Calculated properties

Crystal; Symmetry; Case; Method; Remark; Result; experimental value
wurtzite-structure Ga0.75Sc0.25N with 12.5% of its cation sites occupied by B; -; unstressed, disorder represented by a single Ga30Sc12B6N48 quasirandom cell; DFT-PBEsol; not checked against measurements; "a lattice parameter 3.232 Å; c-axis lattice parameter 5.018 Å"; -
TiO2 in the rutile structure with Al on 2 of the Ti sites and 1 O site left vacant in 16 formula units; -; lowest-energy arrangement identified, zero stress, space group Cm (No. 8), axes of the ideal rutile cell with a ≤ b; DFT-PBEsol; not checked against measurements; "unit cell parameter a 4.580 Å; lattice parameter b 4.580 Å; c-axis lattice constant 2.933 Å; volume per formula unit 30.76 Å3; largest cell-angle deviation Δθ_max from 90° 1.1 °"; -
rocksalt Al0.67Sc0.33N co-doped with 2.08% Ti on the cation sublattice and 2.08% C on the anion sublattice; -; unstressed, disorder represented by a single Al31Sc16TiCN47 quasirandom cell; DFT-r2SCAN; not checked against measurements; a lattice parameter 4.226 Å; -
polar orthorhombic (Pca21) HfO2; -; (111) film at -3% biaxial strain; r2SCAN+rVV10; not checked against measurements; "a lattice parameter 5.160 Å; lattice constant b 4.965 Å; c-axis lattice parameter 4.995 Å"; -
anatase cell of 8 TiO2 units with indium replacing 1 of the titanium atoms and 1 H in the interstices; -; configuration: lowest energy found, stress: zero, space group: Cm, axes: ideal anatase with a ≤ b; DFT (LDA); not checked against measurements; "unit cell parameter a 3.734 Å; lattice parameter b 3.791 Å; c-axis lattice constant 9.746 Å; volume per formula unit 34.48 Å3"; -
polar orthorhombic (space group No. 29) ZrO2 co-substituted with Y (12.5% of cation sites) and Ge (6.25% of cation sites) plus compensating O-site vacancies (3.12% of O sites); -; unstressed, disorder represented by a single Zr26Y4Ge2O62 quasirandom cell; DFT-r2SCAN; "not checked against measurements; the polar phase is strongly distorted"; "a lattice parameter 5.276 Å; lattice constant b 5.113 Å; c-axis lattice parameter 5.140 Å"; -
SrZrO3 (perovskite); -; (111) film at 0% biaxial strain, space group Pnma, pseudocubic axes a ≤ b ≤ c; DFT (LDA); not checked against measurements; "unit cell parameter a 4.043 Å; lattice parameter b 4.065 Å; c-axis lattice constant 4.065 Å; volume per formula unit 66.82 Å3; mean interoctahedral B–X–B bond angle 154.2 °; largest cell-angle deviation Δθ_max from 90° 0.3 °"; -
ScRuSi; Pnma; -; DFT-r2SCAN; -; "unit-cell parameter a 6.6492 Å; lattice parameter b 4.1573 Å; c-axis lattice parameter 6.9241 Å"; a = 6.622, b = 4.1, c = 7.044 Å (orthorhombic Co2P-type (TiNiSi-type), 300 K, powder XRD, on the paper's own axes)